SSeTe2Zr2 (space group #156), +1% uniaxial strain parallel to [11-20] by HSE06+D3(BJ) → calculated E_gap 0.0 eV
Al4Ni3Pt (space group #47) by HSE06 hybrid DFT → calculated E_gap 0.0 eV
BaSrCuO2Se (space group I4/mmm), +1.5% biaxial strain in the (001) plane by WC → density of states within about 0.4 eV of the Fermi energy 0.392 states/eV per atom
CuAu-ordered CuInS2 (space group P-4m2) by vdW-DF2 → K_0 51 GPa [experiment: CuInS2 (chalcopyrite, I-42d): bulk modulus 71.1 GPa]
AgAuCd2Cs2Se4 (space group #12) by DFT (PBEsol) → directionally averaged hole effective mass (harmonic mean) 0.667 m_e, VRH shear modulus G 8.19 GPa, polycrystalline Young's modulus (Hill) 21.57 GPa, maximum zone-centre phonon frequency ω_max of the modelled cell 238.5 cm-1, energy of mixing ΔE_mix (reference states: CsAuCdSe2 and CsAgCdSe2, both in space group Cmme) -2.116 meV atom⁻¹, Poisson's ratio (Hill) 0.316
BCTa2 (space group #187) by r2SCAN meta-GGA → density 11.70 g/cm3, mean NN distance 2.173 Å, unit-cell parameter a 3.763 Å, c-axis length 4.454 Å, mean distance d_avg of the 4 nearest atoms from the B site 2.186 Å
NbW (space group #146) by r2SCAN meta-GGA → density 13.35 g/cm3, mean NN distance 2.632 Å, unit-cell parameter a 7.308 Å, c-axis length 8.929 Å, mean first-shell distance at the Nb site 2.977 Å
NbMoN (space group Pmn21) by r2SCAN+SOC → density of states within about 0.2 eV of the Fermi energy 0.654 states/eV per atom
Ge2N2O (space group Cmc21), -2% uniaxial strain along [010] by r2SCAN meta-GGA → average volume per atom 14 Å³/atom [experiment: unstrained Ge2N2O (Cmc21): volume 13.68 Å³/atom (diffraction)]
MoRu2W (space group #47) by PET-OMat-S (machine-learned potential) → VRH shear modulus G 112.8 GPa, polycrystalline Young's modulus (Hill) 297.8 GPa, Poisson's ratio (Hill) 0.320, longitudinal sound velocity v_l (polycrystalline) 5.638 km s⁻¹, speed of sound (shear waves, polycrystal) 2.900 km s⁻¹, Debye temperature Θ_D from the average sound velocity 392.8 K
magnesium germanium nitride (space group #166) by HSE06 hybrid DFT → average volume per atom 14 Å³/atom
Cu2MgSc (space group #123) by vdW-DF3-opt2 → average volume per atom 16 Å³/atom
LaYCuZn (space group F-43m) by HSE06 hybrid DFT → minimum optical phonon frequency ω_min at the Γ point (imaginary modes negative) 74.66 cm-1
PdSi3Ti4 (space group #123) by PET-MAD-S 1.6 (machine-learned potential) → minimum optical phonon frequency ω_min at the Γ point (imaginary modes negative) 137.2 cm-1
Al2InN3 (space group #44), under biaxial strain of +1% in the (010) plane by vdW-DF-cx → average volume per atom 12 Å³/atom
Ga2PdPtTi2 (space group #187) by r2SCAN-L → density of states within about 0.2 eV of the Fermi energy 0.639 states/eV per atom